| crystal | space group | case | measured | functional | volume [A^3/atom] |
|---|---|---|---|---|---|
| CoFe | Cmmm | at 4 GPa | CoFe (Pm-3m) at ambient pressure: volume = 11.66 Å³/atom (diffraction) | PBEsol | 10.7 |
| CoPdPt | I4mm | - | - | MACE-MPA-0 (machine-learned potential) | 14.2 |
| TaVO4 | Cmmm | - | - | PET-OMat-S (machine-learned potential) | 11.5 |
| B2 PtAl | Pm-3m | - | - | PBE | 14.8 |
| trigonal Mo3NbS4Se4 | P3m1 | - | - | PBE+D3(BJ) | 18.8 |
| tetragonal SnWO5 | I4mm | under 4 GPa pressure | - | MACE-MPA-0 (machine-learned potential) | 18.6 |
| cubic perovskite LaCoO3 | - | under 2.5 GPa pressure | LaCoO3 (Pm-3m) at ambient pressure: volume = 11.15 Å³/atom (diffraction) | PBEsol | 10.8 |
| monoclinic AlB3Sb4 | C2/m | - | - | r2SCAN+D3(BJ) | 20.0 |